1. As1 Be1 Ga1 Te1 [R3m]: r2SCAN+rVV10 density 5.19 g/cm^3, formation energy with respect to competing phases 14 meV per atom, cohesive energy 3.56 eV atom⁻¹
2. ZnCN2 [R-3m]: r²SCAN cell volume per atom 10.6 Å³/atom [experiment: ZnCN2 (I-42d): volume = 13.16 Å³/atom (293 K, diffraction)]
3. CuC2NH2I [P-1]: r2SCAN+rVV10 heat of formation -0.05 eV atom⁻¹
4. Mn3 O6 Pt1 [Cmmm]: r2SCAN+U largest site-resolved magnetic moment 4.23 μ_B, μ_0M 1.24 T, magnitude of the spin polarisation of the Fermi-level density of states 75 %, energetic preference for ferromagnetism over the lowest-lying alternative ordering 25 meV per magnetic atom